{"compound": "hexagonal zinc monoselenide", "system": "Zn-site Ag (AgZn), 1 in 18", "method": "r2SCAN meta-GGA", "lattice constant a [Å]": 4.006, "lattice constant c [Å]": 6.597, "mean distance from the doped site to its 4 nearest neighbours [Å]": 2.584, "change in volume per atom [%]": 0.742}
{"compound": "thortveitite-type scandium pyrosilicate", "system": "Sc-site Pd (PdSc), 10% Pd", "method": "HSE06 hybrid DFT", "lattice constant a [Å]": 6.510, "lattice constant b [Å]": 8.495, "lattice constant c [Å]": 4.687, "mean distance from the doped site to its 6 nearest neighbours [Å]": 2.132, "change in volume per atom [%]": -0.121}
{"compound": "tetragonal ordered Cs0.75Rb0.25Br", "space_group": "I4/mmm, tetragonal", "method": "r2SCAN meta-GGA", "lattice constant a [Å]": 7.234, "lattice constant c [Å]": 14.45}
{"compound": "tetragonal ZrCuSiP", "space_group": "P4/nmm, tetragonal", "expt.": "a = 3.566, c = 9.421 Å (powder X-ray diffraction)", "method": "r2SCAN meta-GGA", "lattice constant a [Å]": 3.577, "lattice constant c [Å]": 9.511}